When WMo2(001) surface (Fmmm, no. 69) (6.7 Å thick) is calculated with PBEsol, the E_vac − EF is 4.72 eV.

When CoCuAl2(100) surface (Pmn21, no. 31) (8.3 Å thick) is calculated with PBEsol, the E_vac − EF is 4.65 eV.

We ran LDA on a Br-on-S substitution (BrS) in a sheet of ordered Hf0.5Ti0.5SSe (25% Br-doped, at an in-plane biaxial strain of -1.6%) (remark: doubtful) and found that its E_vac − EF is 5.33 eV.

We ran optB86b-vdW on NbWO4(100) surface (I-4m2, no. 119) (8.0 Å thick) and found that its E_vac − EF is 3.86 eV.

We ran LDA on NbNi3(100) surface (Pmmn, no. 59) (8.5 Å thick) and found that its E_vac − EF is 4.80 eV.

We ran PBEsol on dhcp Al(10-11) surface (P63/mmc, no. 194) (7.8 Å thick) and found that its E_vac − EF is 3.90 eV. As measured, Al (phase not stated) has a work function of 4.2 eV (mean of literature values).

We ran r2SCAN on the (100) surface of ZrMoIr2Si2 (Pmn21) (7.6 Å film) and found that its E_vac − EF is 4.60 eV.

We ran r2SCAN+rVV10 on a film with its surfaces parallel to the (10-10) planes of Ta2NbP3 (~10 Å thick ({11-20} of the parent hexagonal lattice), outermost Ta replaced by Zr) and found that its E_vac − EF is 3.56 eV.

We ran PBEsol on the (100) surface of HfTiN (Pmn21) (7.8 Å film) and found that its E_vac − EF is 3.29 eV.

We ran WC on the (100) surface of GeSi2C2Sn (I-4m2) (5.2 Å film) and found that its E_vac − EF is 4.94 eV.

We ran LDA on RhCo(11-20) surface (P-6m2, no. 187) (6.5 Å thick) and found that its E_vac − EF is 4.51 eV.

When MoCoSi(110) surface (F-43m, no. 216) (9.7 Å thick) is calculated with optB86b-vdW, the E_vac − EF is 4.86 eV.

When α-WP2(100) surface (3.7 Å thick) is calculated with PBE, the E_vac − EF is 4.69 eV.

We ran PBE+D3 on LiAg2Cd(110) surface (Fm-3m, no. 225) (11.7 Å thick) and found that its E_vac − EF is 3.98 eV.

When RuIr(11-20) surface (R-3m, no. 166) (8.1 Å thick) is calculated with revPBE, the E_vac − EF is 4.42 eV.

When Ta2W(110) surface (P4/mmm, no. 123) (4.6 Å thick) is calculated with PBE, the E_vac − EF is 4.53 eV.

When a two-dimensional (2D) nanosheet of YCl is calculated with HSE06, the E_vac − EF is 4.62 eV.

We ran LDA on the (001) surface of tetragonal WSi2 (I4/mmm) (15.6 Å film) and found that its E_vac − EF is 4.65 eV. In experiments on WSi2 (I4/mmm), the work function is 4.7 eV (approximate mid-value of reported values).

We ran PBE on a film with its surfaces parallel to the (100) planes of IrCo2Ni (thickness ≈ 10 Å, indexed as {100} in the underlying tetragonal cell) and found that its E_vac − EF is 4.69 eV.

We ran BLYP on the (001) surface of FeB-type TiSi (Pnma) (12.4 Å film) and found that its E_vac − EF is 3.42 eV.

When L11 NiCu(11-20) surface (5.0 Å thick) is calculated with PBEsol, the E_vac − EF is 4.21 eV.

We ran PBE on the (110) surface of inverse Heusler Mn2CoSi (F-43m) (4.0 Å film) and found that its E_vac − EF is 4.25 eV.

We ran PBE on TaPbSe2(11-20) surface (P-6m2, no. 187) (5.2 Å thick) and found that its E_vac − EF is 4.40 eV.

When CdMnTe2(11-20) surface (P-3m1, no. 164) (6.4 Å thick) is calculated with PBE, the E_vac − EF is 4.88 eV.

We ran r2SCAN on the (10-10) surface of PdNiSi (P-62m) (16.0 Å film) and found that its E_vac − EF is 4.73 eV.

We ran PBEsol on PtNiSi2(100) surface (Pmn21, no. 31) (10.5 Å thick) and found that its E_vac − EF is 4.96 eV.

We ran PBEsol on AgCuIn6(110) surface (C2/m, no. 12) (11.7 Å thick) and found that its E_vac − EF is 4.05 eV.

When AgCoO2(11-20) surface (R-3m, no. 166) (4.3 Å thick) is calculated with PBEsol, the E_vac − EF is 4.65 eV.

We ran r2SCAN on a (110) film of Mo (about 9 Å thick, with W for the outermost Mo) and found that its E_vac − EF is 4.91 eV.

When a two-dimensional (2D) nanosheet of MoReS4 (Pmmn, no. 59) (1-layer) is calculated with PBE, the E_vac − EF is 4.34 eV.

We ran PBE on Nb(110) surface (Im-3m, no. 229) (9.4 Å thick) and found that its E_vac − EF is 4.51 eV. Measurements on it find a work function of 4.63 eV ((110) face).

When Pt3Au2Cu(100) surface (C2/m, no. 12) (12.7 Å thick) is calculated with PBE, the E_vac − EF is 5.23 eV.